Nb$_5$Ru (space group P4/mmm, No. 123) was studied in r²SCAN+SOC, where its V/N equals 17 A^3/atom.
MgZnO$_2$ (space group I$\bar{4}$2d, No. 122) was studied in LDA, where its V/N equals 12 A^3/atom.
Within rigid-ion Morse (force field), Ba$_4$ZnO$_5$ (space group I4, No. 79) (remark: doubtful: it relaxed to a cell whose proportions differ from the given one's by over 8%) is found to have a V/N of 19 A^3/atom.
Y$_4$ScInN$_6$ (space group Pm, No. 6) was studied in PET-MAD-S 1.6 (machine-learned potential), where its V/N equals 14 A^3/atom.
YSc2AlN4 (space group R-3m) (-0.8% biaxial strain in the (10-10) plane) was studied in r²SCAN, where its V/N equals 11 A^3/atom.
Within LDA, Co$_3$Ge (space group I4/mmm, No. 139) (remark: doubtful) is found to have a V/N of 10 A^3/atom.
Within r²SCAN, In$_5$As$_2$Sb$_3$ (space group Imm2, No. 44) (-4.5% biaxial strain in the (001) plane) is found to have a V/N of 31 A^3/atom.
Within PBEsol, TaAlF$_6$ (space group Fm$\bar{3}$m, No. 225) is found to have a V/N of 23 A^3/atom.
Within r²SCAN, Fr2CsK3Br6 (space group C2/m) is found to have a V/N of 43 A^3/atom.
Within LDA, Sc$_2$InN$_3$ (space group Immm, No. 71) (at 5 GPa) is found to have a V/N of 11 A^3/atom.
gallium(III) arsenide (space group P4$_2$/mnm, No. 136) (+1.2% biaxial strain in the (001) plane) was studied in r²SCAN, where its V/N equals 24 A^3/atom. Measurements on unstrained GaAs (F-43m) find a volume of 22.59 Å³/atom (diffraction).
Within TM, C11b Cr$_2$Al (space group I4/mmm, No. 139) is found to have a V/N of 12 A^3/atom.